LAK predicts that Sc3FeGa3Ge2 [P-62m] (+2% biaxial strain in the (10-10) plane) has a D(E) averaged from about 0.2 eV below to about 0.2 eV above E_F of 0.246 states/eV per atom. PBE0-1/3 gives C2N2Te [Cmce] a theoretical E_gap of 5.7 eV. PBEsol predicts that Co5Ge [P-3m1] (at 2.5 GPa) has a D(E) averaged from about 0.2 eV below to about 0.2 eV above E_F of 1.409 states/eV per atom, a spin polarisation near the Fermi level of -65.95 % and a max. atomic spin moment m_s of 1.652 μ_B. LDA gives CrIrTe [Cmcm] (at 4 GPa) a D(E) averaged from about 0.2 eV below to about 0.2 eV above E_F of 0.406 states/eV per atom. r²SCAN gives HgGeBi2 [I-42d] (-0.8% uniaxial strain along [110]) a D(E) averaged from about 0.2 eV below to about 0.2 eV above E_F of 0.147 states/eV per atom, an elastic strain energy of 0.312 meV per atom and a σ (uniaxial, tension positive) of -0.321 GPa. PET-OMat-S (machine-learned potential) gives Mg3LiCu2 [P4/mmm] (remark: without LO-TO splitting) a maximum zone-center phonon frequency (no LO-TO splitting) of 329 cm-1. PBEsol gives MgMo5Te8 [F-43m] a Hill-averaged shear modulus G_H of 14.16 GPa, an aggregate Young's modulus Y (VRH) of 40.32 GPa, a c11 of 108.8 GPa, a c12 of 78.33 GPa, a c44 of 13.48 GPa and a ν_H of 0.424. PBEsol gives VNbO4 [I-4m2] a heat of formation of -2.6 eV/atom. SevenNet-0+D3(BJ) (machine-learned potential) predicts that Bi2Se3 [C2/m] (at 1 GPa) has an atomic volume of 26 Å3/atom. When Bi2Se3 (R-3m) at ambient pressure is measured, the volume is 28.38 Å³/atom (diffraction). LDA gives CuAu-type NiPt (remark: doubtful) an atomic volume of 12 Å3/atom. HSE06 gives TiNi6Si [P4/mmm] a bulk elastic modulus of 223 GPa. HSE06 predicts that GaAl4BP6 [P3m1] (on the lattice of GaAl4BAs6) has a theoretical minimum direct energy gap of 1.388 eV. HSE06 predicts that Pb3CdS2Se2 [R3m] (-2.25% biaxial strain in the (11-20) plane) has a strain perpendicular to the (11-20) plane of 2.591 %. MVS gives SiGeS4 [C2] a theoretical E_gap of 3.6 eV. PBEsol predicts that MgVN2 [P63/mmc] has a heat of formation of -1.1 eV/atom. PBEsol predicts that ordered Hf0.5Zr0.5SnAs [I-4m2] has a D(E) averaged from about 0.4 eV below to about 0.4 eV above E_F of 0.432 states/eV per atom and an energy per atom referenced to the P4mm atomic arrangement of -1.118 meV per atom.